Simulation summary

Q: What does r²SCAN give for ScMnB4 in Cmmm?
A: The mean atomic volume is 8.8 A^3/atom.

Q: What does r²SCAN give for Ag<sub>2</sub>Ca in No. 74?
A: The mean atomic volume is 23.0 A^3/atom.
As measured, it has a volume of 23.05 Å³/atom (diffraction).

Task: estimate the HSE result for CaO<sub>2</sub>Zn in No. 123.
Answer: calculated minimum direct energy gap 1.06 eV and D<sub>calc</sub> 4.62 g/cc

Task: estimate the r2SCAN+rVV10 result for LaLiPbSe<sub>3</sub> in No. 44.
Answer: net magnetic moment μ 0.00 μ_B/atom